Simulation summary

PET-OMAD-S (machine-learned potential) run on Zn3MgS2Te2 in P3m1, trigonal finished: formation energy per atom = -0.71 eV/atom
DFT (PBEsol) run on hcp Mg in P6_3/mmc, hexagonal, -3.6% biaxial strain in the (11-20) plane finished: a = 3.116 Å, lattice parameter c = 4.985 Å, theoretical density = 1.858 g cm⁻³, average nearest-neighbor distance ⟨d_NN⟩ = 3.085 Å, shortest Mg–neighbor distance in the first coordination shell = 3.085 Å, maximum first-shell bond length around magnesium = 3.294 Å [experiment: unstrained Mg (P63/mmc): density = 1.74 g/cm³ (cast); unstrained Mg (cph, P63/mmc): a = 3.21, c = 5.21 Å]
optB86b-vdW run on ZrHf2C3 in I4/mmm, tetragonal, on the lattice of Hf2TiC3 finished: density of states within about 0.2 eV of the Fermi energy = 0.133 states/eV per atom
DFT (PBEsol) run on RuIr in P4/mmm, +1.5% shear strain between [001] and [110] finished: frequency of the lowest Γ-point optical mode (negative values denote imaginary frequencies) = 149.8 1/cm
PBE0 run on β-P4S5, +0.75% uniaxial strain along [001] finished: theoretical band-gap energy = 4.07 eV
PET-MAD-S 1.6 (machine-learned potential) run on VZrHfN3 in P-3m1, trigonal, P-3m1 order with 33% unlike pairs finished: volume = 10.8 A^3/atom
PET-OMAD-S (machine-learned potential) run on SiO2 in Cc, monoclinic, -4.5% uniaxial strain along [100], other dimensions held finished: E_strain = 5.400 meV per atom, σ_uniaxial (tensile > 0) = -2.524 GPa
DFT (PBEsol) run on Sc2O3 in R-3c, rhombohedral (remark: doubtful) finished: harmonic mean of the directional hole effective masses = 1.329 m0
SevenNet-0 (machine-learned potential) run on Ta3Ti3C4Si2 in P3m1, trigonal finished: volume = 12.6 A^3/atom
DFT (PBEsol) run on Zn5MgS6 in Pmm2, orthorhombic finished: effective mass of electrons = 0.18 m0
rev-vdW-DF2 run on ReMo3S8 in Imm2, orthorhombic, -1.5% uniaxial strain along [100] finished: density of states within about 0.4 eV of the Fermi energy = 0.232 states/eV per atom, E_strain = 1.950 meV per atom, σ_uniaxial (tensile > 0) = -2.656 GPa
PET-OMat-S (machine-learned potential) run on NiPdPt2Si4 in Pm, monoclinic, -0.5% biaxial strain in the (010) plane finished: E_strain = 0.384 meV per atom, mean biaxial stress (tension positive) = -0.838 GPa
DFT (PBE) run on rock-salt HfC in Fm-3m, cubic finished: density of states within about 0.2 eV of the Fermi energy = 0.142 states/eV per atom, modulus of rigidity (Hill average) = 184.6 GPa, Young's modulus E in the Hill approximation = 441.2 GPa, elastic stiffness constant C11 = 510.4 GPa, elastic stiffness constant C12 = 106.4 GPa, elastic stiffness constant C44 = 173.9 GPa [experiment: shear modulus = 193 GPa (B1 NaCl), Young's modulus = 420 GPa (rocksalt, 298 K), C11 = 500 GPa (B1 NaCl, 298 K), C12 = 114 GPa (B1 NaCl, 298 K), C44 = 180 GPa (B1 NaCl, 298 K)]
hybrid DFT (HSE06) run on ordered Sn0.125Si0.875 in Cm, monoclinic finished: theoretical lowest direct band-gap energy E_dir = 1.048 eV
DFT (PBE) run on ZrHfSr2O6 in P2_1/c, monoclinic, +2.4% biaxial strain in the (001) plane, other dimensions held (remark: doubtful) finished: harmonic mean of the directional hole effective masses = 4.638 m0
PET-OMat-S (machine-learned potential) run on NbAs2 in C2/m, monoclinic, started as C2 finished: volume = 18.6 A^3/atom [experiment: volume = 18.01 Å³/atom (295 K, diffraction)]
PET-OMat-S (machine-learned potential) run on NiAgSb2 in P-3m1, trigonal finished: K_0 = 81 GPa
DFT (PBE) run on TaNbO5 in Pmm2 finished: volume = 12.8 A^3/atom
SCAN run on Zn2PbMgTe4 in P-4m2, tetragonal finished: theoretical band-gap energy = 0.93 eV
DFT (PBEsol) run on TaN in P6_3mc, hexagonal finished: frequency of the lowest Γ-point optical mode (negative values denote imaginary frequencies) = 79.90 1/cm
DFT (PBE) run on Al2GaBAs4 in Cm, monoclinic finished: volume = 21.6 A^3/atom
PBE+D3(BJ) run on BiAlPb2O6 in Fm-3m, cubic, at 6 GPa finished: theoretical lowest direct band-gap energy E_dir = 0.597 eV
PET-MAD-S 1.6 (machine-learned potential) run on Ag3Ga4 in Amm2 finished: frequency of the lowest Γ-point optical mode (negative values denote imaginary frequencies) = -32.84 1/cm
MACE-MPA-0 (machine-learned potential) run on KAgTa2O6 in R32 (remark: doubtful) finished: modulus of rigidity (Hill average) = 99.92 GPa, Young's modulus E in the Hill approximation = 254.2 GPa, isotropic Poisson ratio (VRH) = 0.272, polycrystalline longitudinal elastic wave velocity v_l = 6.415 km/s, aggregate shear-wave velocity V_S = 3.591 km/s, elastic Debye temperature θ_D = 506.6 K